Measurements on unstrained AlSb (F-43m) find a volume of 28.86 Å³/atom (diffraction). Within DFT-PBEsol, orthorhombic AlSb (#59) (+1.6% biaxial strain in the (100) plane) is found to have a volume per atom of 24 Å^3/atom.

orthorhombic Pb3HfTi2O9 (#65) (at 8 GPa) was studied in r²SCAN+rVV10, where its reciprocal of the direction-averaged inverse hole effective mass equals 0.456 m₀.